At the r2SCAN+rVV10 level, Li2MgSiTe4 (C2/m) shows a magnetic moment per atom of 0.00 μB/atom. According to r2SCAN+U+rVV10, Bi2FePdO6 (P-1) has a magnetic moment per atom of 0.00 μB/atom. At the r2SCAN+rVV10 level, Ca2C3 (C2/m) shows a B0 of 88 GPa. Experimentally, it has a bulk modulus of 84 GPa (monoclinic C2/m, synchrotron powder XRD on decompression). According to r2SCAN, BaY3Si2 (P21/m) has a maximum atomic magnetic moment μ_max of 0.35 μ_B, a magnetisation μ0M of 0.20 T, an absolute DOS spin polarization at EF of 82 % and a ferromagnetic stabilization energy relative to the lowest competing magnetic order of 22 meV per magnetic atom.